Calculations on a 2D sheet of AlPN<sub>2</sub> with DFT-LDA (remark: doubtful) yield a direction-averaged hole mass m<sub>h</sub> (harmonic mean) of 2.062 m₀.

With GGA-PBEsol, we obtain for rhombohedral ordered In<sub>0.4</sub>Ga<sub>0.6</sub>As [No. 160] a volume per atom of 25 Å³ per atom.

With SevenNet-l3i5 (machine-learned potential), we obtain for rhombohedral LiWO<sub>3</sub> [No. 167] a volume per atom of 11 Å³ per atom.

Calculations on cubic In<sub>2</sub>CuSn [No. 225] with MS2 (remark: doubtful) yield a mean density of states in a window of roughly ±0.2 eV centred on E<sub>F</sub> of 0.539 states/eV per atom and a Fermi velocity averaged over the Fermi surface of 8.268 10⁵ m/s.

Experiment gives unstrained ZnSe (F-43m) a hole mass of 0.6 m_e (density-of-states). With GLLB-SC, we obtain for hexagonal zinc selenide (+3% biaxial (0001) strain at constant perpendicular cell length) a direction-averaged hole mass m<sub>h</sub> (harmonic mean) of 0.272 m₀.

With HSE06@PBE, we obtain for trigonal K<sub>2</sub>NaCl<sub>3</sub> [No. 164] (-2.4% biaxial strain parallel to (0001)) a computed E<sub>gap</sub> of 6.3 eV.

With DFT-LDA, we obtain for rhombohedral graphite (carbon) [No. 166] (-1% biaxial strain parallel to (0001)) a lowest q = 0 optical phonon frequency ν<sub>opt</sub> (minus sign if imaginary) of 876.4 1/cm.

Experimentally, CoSi2 (Fm-3m) has a volume of 12.87 Å³/atom (diffraction). Calculations on CaF2-type cobalt disilicide with AM05 yield a volume per atom of 13 Å³ per atom.

With r²SCAN, we obtain for trigonal ScGdO<sub>3</sub> [No. 156] an electron effective mass m* of 1.03 m₀.

With EAM (force field), we obtain for trigonal FeCo<sub>5</sub>Pd<sub>2</sub> [No. 156] a volume per atom of 12 Å³ per atom.

With GGA-PBEsol, we obtain for AuCu3-type ScIn3 [Pm-3m] (-3.6% uniaxial strain along [111]) a computed E<sub>gap</sub> of 0.0 eV.

Calculations on rhombohedral KLiNb<sub>2</sub>O<sub>6</sub> [No. 146] (with the lattice vectors of LiAgNb<sub>2</sub>O<sub>6</sub>) with WC yield an electron effective mass m* of 2.19 m₀.

With GFN1-xTB (tight binding), we obtain for trigonal Ga<sub>2</sub>AlAs<sub>3</sub> [No. 156] (+1% strain applied along the [11-20] axis) (remark: without LO-TO splitting) a maximum zone-center phonon frequency (no LO-TO splitting) of 327 1/cm.

Calculations on orthorhombic NiCu [No. 38] with MEAM (force field) yield a volume per atom of 11 Å³ per atom.

Calculations on hexagonal InNbC<sub>2</sub> [No. 186] (+2.4% biaxial strain parallel to (11-20)) with GGA-PBEsol yield a direction-averaged hole mass m<sub>h</sub> (harmonic mean) of 1.762 m₀, an E<sub>strained</sub> − E<sub>unstrained</sub> of 11.96 meV atom⁻¹ and a mean in-plane stress σ<sub>∥</sub> (positive = tensile) of 5.346 GPa.

Calculations on La2ScAlO6 [P4/mmm] with GGA-PBEsol (remark: doubtful: it includes the strain energy of another functional's geometry) yield a ΔH<sub>f</sub> of -3.5 eV/atom.

With GGA-PBEsol, we obtain for orthorhombic Sb<sub>3</sub>O<sub>7</sub>F [No. 65] (+2% biaxial (010) strain at constant perpendicular cell length) a mean density of states in a window of roughly ±0.4 eV centred on E<sub>F</sub> of 0.143 states/eV per atom.

With GGA-PBE, we obtain for orthorhombic MnNiAs [No. 62] a maximum local spin moment of 3.300 Bohr magnetons.

As measured, Sr (Fm-3m) has a volume of 56.32 Å³/atom (diffraction). Calculations on cubic strontium [No. 229] with r²SCAN yield a volume per atom of 56 Å³ per atom.

With MACE-MPA-0 (machine-learned potential), we obtain for tetragonal YHf<sub>2</sub>TaO<sub>8</sub> [No. 82] a stiffness matrix element C11 of 325.8 GPa, a stiffness matrix element C12 of 105.6 GPa, a stiffness matrix element C13 of 90.72 GPa, a stiffness matrix element C33 of 276.7 GPa and a stiffness matrix element C44 of 19.52 GPa.

Calculations on tetragonal Si<sub>2</sub>CGe [No. 115] (+2% biaxial (001) strain at constant perpendicular cell length) with PBE+D3(BJ) yield a mean density of states in a window of roughly ±0.2 eV centred on E<sub>F</sub> of 0.168 states/eV per atom, an E<sub>strained</sub> − E<sub>unstrained</sub> of 9.351 meV atom⁻¹ and a mean in-plane stress σ<sub>∥</sub> (positive = tensile) of 4.702 GPa.

Calculations on rhombohedral InVC<sub>2</sub> [No. 160] (+1.5% biaxial strain parallel to (11-20)) with GGA-PBE yield an E<sub>strained</sub> − E<sub>unstrained</sub> of 4.363 meV atom⁻¹ and a mean in-plane stress σ<sub>∥</sub> (positive = tensile) of 3.268 GPa.

With DFT-LDA, we obtain for rhombohedral ZnAlPS [No. 160] (with the lattice vectors of ZnGaPS) a computed E<sub>gap</sub> of 1.9 eV.

Calculations on trigonal Nb<sub>3</sub>Co<sub>2</sub>NiSi<sub>3</sub> [No. 156] with GGA-PBEsol yield a mean density of states in a window of roughly ±0.2 eV centred on E<sub>F</sub> of 0.522 states/eV per atom.